InGa3P2As2 [Fmm2] was studied in PBE, where its density equals 4.721 g/cc, its nearest-neighbor distance averaged over all atoms equals 2.444 Å, its lattice parameter a equals 8.099 Å, its b-axis length equals 8.122 Å, its unit-cell parameter c equals 11.46 Å and its mean bond length at the In site for 4-fold coordination equals 2.600 Å. Within PBEsol, MgO6Sn2Zn [R3] is found to have a density of 6.161 g/cc, a nearest-neighbor distance averaged over all atoms of 2.038 Å, a lattice parameter a of 5.294 Å, a unit-cell parameter c of 14.10 Å and a mean bond length at the Sn site for 6-fold coordination of 2.089 Å. C2NbV [C2/m] was studied in PBEsol, where its density equals 7.019 g/cc, its nearest-neighbor distance averaged over all atoms equals 2.104 Å, its lattice parameter a equals 13.28 Å, its b-axis length equals 3.043 Å, its unit-cell parameter c equals 6.061 Å and its lattice parameter β (conventional cell) equals 103.3 degrees. Within PBEsol, natisite-type lithium titanium silicate is found to have a density of 3.105 g/cc, a nearest-neighbor distance averaged over all atoms of 1.745 Å, a lattice parameter a of 6.433 Å, a unit-cell parameter c of 4.389 Å and a mean bond length at the Si site for 4-fold coordination of 1.638 Å. In experiments on it, a = 6.438, c = 4.4 Å (X-ray powder diffraction).